First-principles data

Task: estimate the DFT-LDA result for Nb6SnAs [F4132].
Answer: net magnetization 0.00 μB/atom

Q: What does r²SCAN+rVV10 give for Ba3LaZr2Ti2N8 [P4mm]?
A: The net magnetization is 0.00 μB/atom.

Task: estimate the r2SCAN meta-GGA result for hexagonal V5Si3 (remark: the magnetic order is undecided).
Answer: net magnetization 0.24 μB/atom

Q: What does r2SCAN meta-GGA give for Mn5SiB2 [I4/mcm]?
A: The net magnetization is 1.21 μB/atom.
Experimentally, Mn5SiB2 (I4/mcm) has a saturation moment per atom of 0.7664 μB (polycrystal, 5 K, SQUID magnetometry).

Task: estimate the r2SCAN meta-GGA result for Ba4Pb2Ti4SnNb4O24 [P-42m].
Answer: net magnetization 0.00 μB/atom

Q: What does r2SCAN meta-GGA give for Zn6Mn5Ge3N14 [R3]?
A: The net magnetization is 0.61 μB/atom.

Q: What does r2SCAN meta-GGA give for Ba5La19Bi3S29 [P1]?
A: The net magnetization is 0.00 μB/atom.

Task: estimate the r2SCAN meta-GGA result for YMg5Zr4 [Cmmm].
Answer: net magnetization 0.00 μB/atom

Task: estimate the r2SCAN meta-GGA result for Ge2As2S7 [P-1].
Answer: net magnetization 0.00 μB/atom

Q: What does r2SCAN meta-GGA give for Ag4Zn [I4/m]?
A: The net magnetization is 0.00 μB/atom.

Task: estimate the r2SCAN meta-GGA result for SmMnSbO [P4/nmm] (remark: 4f moments left out).
Answer: net magnetization 0.00 μB/atom

Task: estimate the r²SCAN+U result for Fe2TiO5 [Cmc21].
Answer: net magnetization 0.00 μB/atom

Q: What does r2SCAN meta-GGA give for MgTiVN3 [P63mc]?
A: The net magnetization is 0.00 μB/atom.

Q: What does HSEsol give for Y3CNS [P3m1]?
A: The net magnetization is 0.00 μB/atom.

Q: What does r2SCAN meta-GGA give for AlHf4N3 [P63/mmc]?
A: The net magnetization is 0.00 μB/atom.

Q: What does r2SCAN meta-GGA give for CuPdTe2I [Pnma]?
A: The net magnetization is 0.00 μB/atom.